## C14H16Cu2N8S4 (space group P-1)
HLE16 results
theoretical VBM–CBM gap: 0.6 eV

## hexagonal SrHOCl (space group #186), (112̄0) in-plane biaxial strain of +2.25%, no out-of-plane cell relaxation
MACE-MPA-0 (machine-learned potential) results
energy difference ΔE with respect to the unstrained lattice: 4.353 meV per atom
average in-plane normal stress (+ tensile, − compressive): 1.509 GPa

## NiAuSn6 (space group R-3)
SevenNet-0 (machine-learned potential) results
lowest Γ-point phonon frequency excluding acoustic modes (imaginary reported as negative): 32.47 cm⁻¹

## MgIn2SnN4 (space group I-42m)
PBEsol results
orientationally averaged effective hole mass (harmonic average): 0.126 m0
Voigt–Reuss–Hill shear modulus: 55.73 GPa
Hill-averaged Young's modulus: 146.5 GPa
c11: 170.4 GPa
c12: 110.0 GPa

## SnS2, sheet, +1.2% biaxial strain in its plane
PBEsol results
remark: without LO-TO splitting
highest optical phonon frequency at Γ: 348 cm⁻¹

## Sc2MnTeO8 (space group Cmmm), no spin
r2SCAN results
length of lattice vector a: 6.484 Å
b lattice parameter: 6.723 Å
c: 6.146 Å
crystallographic density D_x: 4.964 g/cm³
mean nearest-neighbor separation: 1.918 Å

## Hf4MoWPb2 (space group P4/mmm), +3% biaxial strain in the (100) plane, other dimensions held
MACE-MPA-0 (machine-learned potential) results
energy difference ΔE with respect to the unstrained lattice: 24.59 meV per atom
average in-plane normal stress (+ tensile, − compressive): 5.672 GPa

## In2BiS4 (space group Imma)
PET-MAD-S 1.6 (machine-learned potential) results
remark: doubtful: it relaxed to a cell whose proportions differ from the given one's by over 8%
ΔE_f: -0.6 eV/atom

## orthorhombic carbon dioxide (space group #64), P = 0.5 GPa
r2SCAN+D3(BJ) results
K_0: 13 GPa
measured: CO2 (Pa-3) at ambient pressure: bulk modulus 8 GPa (from measured speeds of sound)

## monoclinic Ca-Mg-Ga-Sn compound CaMg₅GaSn (space group #15)
r2SCAN results
Debye temperature derived from elastic moduli: 337.7 K

## Y4SeTe5 (space group C2/m), +2.4% biaxial strain in the (010) plane
HSE06 results
theoretical lowest direct bandgap: 0.434 eV
energy difference ΔE with respect to the unstrained lattice: 8.131 meV per atom
average in-plane normal stress (+ tensile, − compressive): 1.536 GPa

## Mn7Pd9 (space group I4/mmm), at 3 GPa
PET-OMat-S (machine-learned potential) results
remark: not the ground state
cell volume per atom: 15 Å^3/atom

## MnAs2Se2 (space group P-3m1)
PBEsol+DMFT results
largest local d moment surviving at long times in the paramagnet: 3.150 Bohr magnetons
largest instantaneous d-shell moment m_inst: 3.417 Bohr magnetons

## cubic potassium antimony hexafluoride (space group #225)
PBEsol results
theoretical lowest direct bandgap: 5.365 eV

## hexagonal Y-Co-In compound Y₃Co₂In₄ (space group #174)
r2SCAN results
DOS near E_F (about ±0.2 eV): 0.775 states/eV per atom

## triclinic Mg₃Zr₂TaZn₃Sn₃ (space group #2), P1̄ chemical order, 67% hetero-pairs
PET-OMAD-S (machine-learned potential) results
cell volume per atom: 19 Å^3/atom

## TiAlCu3 (space group R3m), R3m order with 50% unlike pairs
r2SCAN results
cell volume per atom: 13 Å^3/atom

## Hf2S3Te (space group P3m1)
rev-vdW-DF2 results
DOS near E_F (about ±0.2 eV): 0.248 states/eV per atom

## triclinic LiBaSbICl₅ (space group #1)
TASK results
remark: doubtful
orientationally averaged effective hole mass (harmonic average): 1.940 m0

## monoclinic Cd₄ZnSeTe₄ (space group #8)
PBEsol results
electron band mass: 0.06 m0

## orthorhombic Ba₃Sr₃Zn₂CdGe₃ (space group #44)
PET-OMAD-S (machine-learned potential) results
ΔE_f: -0.4 eV/atom

## tetragonal ordered GaAs₀.₇₅Sb₀.₂₅ (space group #115)
r2SCAN results
ΔE_f: -0.4 eV/atom

## triclinic Cs₂KPb₂Cl₈ (cesium potassium lead chloride) (space group #2)
AM05 results
remark: doubtful: it includes the strain energy of another functional's geometry
ΔE_f: -1.6 eV/atom

## monoclinic C₈H₇SbSe₂ (space group #4)
N12 results
remark: doubtful: it includes the strain energy of another functional's geometry
ΔE_f: 0.2 eV/atom